{"formula": "As2Te5", "sg": "Fdd2", "xc": "optPBE-vdW", "remark": "doubtful: it relaxed to a cell whose proportions differ from the given one's by over 8%", "volume [Å³ per atom]": 41}
{"formula": "MnRh", "sg": "Pm-3m", "case": "biaxial ε∥ = +2.4%, (110) plane", "xc": "HSEsol", "volume [Å³ per atom]": 14, "experiment": "unstrained MnRh (Pm-3m): volume 14.10 Å³/atom (diffraction)"}
{"formula": "RbZnBi", "sg": "P-6m2", "xc": "HSE06", "remark": "doubtful: it includes the strain energy of another functional's geometry", "formation energy [eV per atom]": -0.3}
{"formula": "chalcopyrite-ordered Ga2SbAs", "xc": "PBEsol", "lowest optical phonon at the zone centre (negative if imaginary) [cm⁻¹]": 60.00}
{"formula": "LaBiSc2O6", "sg": "R3", "case": "keeping the LaBiAl2O6 lattice", "xc": "CAM-B3LYP+SOC", "lowest optical phonon at the zone centre (negative if imaginary) [cm⁻¹]": 73.20}
{"formula": "SrMgZn2Ga2", "sg": "P-3m1", "xc": "r2SCAN", "resistivity times mean free path, ρλ (along c) [10⁻¹⁶ Ω m²]": 18.96}
{"formula": "ZnWN2", "sg": "P63mc", "xc": "RPA@r2SCAN", "formation energy [eV per atom]": -0.4}
{"formula": "Zr2CrAu", "sg": "Fm-3m", "xc": "r2SCAN", "remark": "doubtful: a missing or small moment may come from starting with too little spin, or none", "density [g/cm³]": 9.781, "mean distance to the nearest neighbour [Å]": 2.876, "lattice constant a [Å]": 6.642, "mean distance from the Cr site to its 8 nearest neighbours [Å]": 2.876}